First-principles data

NbHf2Sb (space group P4/mmm, #123)
functional: GGA-PBEsol
bulk modulus: 137 GPa

pyrite-type SnO2 (space group Pa-3, #205)
functional: PET-OMAD-S (machine-learned potential)
bulk modulus: 203 GPa
observed: bulk modulus 246 GPa (powder, multi-anvil X-ray diffraction)

In8PdNi3 (space group Pm-3m, #221)
functional: HSE06 hybrid DFT
bulk modulus: 89 GPa

TaWNb2C4 (space group Cm, #8)
functional: PET-OMat-S (machine-learned potential)
bulk modulus: 296 GPa

ZnAuPd (space group I4mm, #107)
functional: HSE06 hybrid DFT
bulk modulus: 140 GPa

TaMoRuPt (space group Pmmm)
functional: PET-OMAD-S (machine-learned potential)
bulk modulus: 287 GPa

Hg2Li2Fr2TeSe3 (space group C2, #5)
functional: GGA-PBEsol
bulk modulus: 24 GPa

GaAu3La2 (space group Pmm2, #25)
functional: GGA-PBEsol
bulk modulus: 84 GPa

Ti3VCN (space group Imm2)
functional: GGA-PBEsol
bulk modulus: 193 GPa

GaInAg2Ti2 (space group P-6m2, #187)
functional: PET-OMAD-S (machine-learned potential)
bulk modulus: 108 GPa

Ag3SbS2TeSe (space group P1, #1)
functional: GGA-PBEsol
bulk modulus: 27 GPa

AlPt2In (space group Cmcm)
functional: SevenNet-0 (machine-learned potential)
bulk modulus: 127 GPa

VMoCr2N4 (space group P3m1, #156)
functional: GGA-PBEsol
bulk modulus: 369 GPa

YSi2NbO8 (space group I-4)
functional: PET-OMat-S+D3(BJ) (machine-learned potential)
bulk modulus: 215 GPa

Bi2S2Se (space group R3m, #160)
functional: MACE-MPA-0+D3(BJ) (machine-learned potential)
bulk modulus: 41 GPa

TiBaO3 (space group P21/m, #11)
functional: GGA-PBEsol
bulk modulus: 65 GPa
observed: TiBaO3 (tetragonal, P4mm): bulk modulus 168 GPa (single crystal, 298 K, Reuss value from single-crystal elastic constants)

FeMn3Al4 (space group P4/mmm)
functional: GGA-PBEsol
remark: doubtful: it relaxed to a cell whose proportions differ from the given one's by over 8%
bulk modulus: 155 GPa

AlB4N5 (space group I-4, #82)
functional: GGA-PBEsol
bulk modulus: 333 GPa

Pd2AuIn2 (space group P3m1)
functional: PET-OMat-S (machine-learned potential)
bulk modulus: 93 GPa

Sn2Mo2LaC (space group P4/mmm, #123)
functional: GGA-PBEsol
bulk modulus: 147 GPa

PbB2HfSe6 (space group R-3, #148)
functional: GGA-PBEsol
bulk modulus: 50 GPa

SnSr2O2Se2 (space group C2/m, #12)
functional: SevenNet-l3i5 (machine-learned potential)
bulk modulus: 43 GPa

Li2KSb (space group Fm-3m, #225)
functional: AM05
bulk modulus: 25 GPa

ZnPSeS2 (space group C2/m, #12)
functional: rVV10
bulk modulus: 32 GPa

Al6Cu2NiCoIr2 (space group I4mm, #107)
functional: GGA-PBEsol
bulk modulus: 182 GPa

FeBaSO (space group P21/m, #11)
functional: GGA-PBEsol
remark: doubtful: it relaxed to a cell whose proportions differ from the given one's by over 8%
bulk modulus: 67 GPa

AlGa2PN2 (space group P3m1, #156)
functional: PET-OMat-S (machine-learned potential)
bulk modulus: 115 GPa

GaRb2AgF6 (space group P-3m1, #164)
functional: PET-MAD-S 1.6 (machine-learned potential)
bulk modulus: 21 GPa

Al7Pt (space group P2/m, #10)
functional: GGA-PBEsol
bulk modulus: 107 GPa

ZnAg2SiS2Se2 (space group C2, #5)
functional: GGA-PBEsol
bulk modulus: 65 GPa

ScYNa2Te4 (space group P2/m, #10)
functional: GGA-PBEsol
bulk modulus: 34 GPa

Zr2CN4 (space group P-3m1)
functional: PET-MAD-S 1.6 (machine-learned potential)
bulk modulus: 171 GPa